Simulation summary

* rutile-type MnF2: optB86b-vdW lattice parameter a 4.880 Å, c-axis lattice parameter 3.306 Å; vs measured: a = 4.87, c = 3.28 Å (rutile)
* In4(P2S6)3 (P21/c): DFT-LDA V/N 21.1 Å³ per atom; vs measured: volume = 22.39 Å³/atom (diffraction)